Ru3AgNi2 intermetallic in P3m1, #156
functional: DFT-HSE06
remark: doubtful
cell volume per atom: 13.5 A^3/atom

InAlPAs in R3m, +3% biaxial strain in the (0001) plane, other dimensions held
functional: DD-PBE0
theoretical band gap: 1.28 eV

Sc3Mn2Zn intermetallic in P4/mmm, #123
functional: DFT-HSE06
theoretical band gap: 0.00 eV

In3AlSbAs3 in Pm, #6
functional: DFT-HSE06
mass density: 5.232 g/cm³
average nearest-neighbor distance: 2.584 Å
a: 6.100 Å
unit cell dimension b: 4.312 Å
unit cell dimension c: 8.662 Å
β angle of the conventional unit cell: 90.19 deg

calcium tungsten oxide Ca3WO6 in P2_1/c, #14, +1.2% (100) biaxial strain
functional: DFT-r2SCAN
cell volume per atom: 13.0 A^3/atom
observed: unstrained Ca3WO6 (P21/c): volume = 12.91 Å³/atom (diffraction)

Ti3GaC in Cmcm
functional: DFT-r2SCAN
cell volume per atom: 14.0 A^3/atom

Pb5SSe2Te2 in R3m
functional: DFT-r2SCAN
a: 4.440 Å
unit cell dimension c: 54.31 Å
mass density: 7.957 g/cm³
average nearest-neighbor distance: 3.115 Å

Y3PdAg2 intermetallic in P4/mmm, #123
functional: PET-OMat-S (machine-learned potential)
remark: without LO-TO splitting
top zone-centre optical mode: 146 cm-1